{"formula": "SrO2", "sg": "I4/mmm", "xc": "r2SCAN", "cell volume per atom [Å³ per atom]": 13.9, "measured": "volume 13.76 Å³/atom (diffraction)"}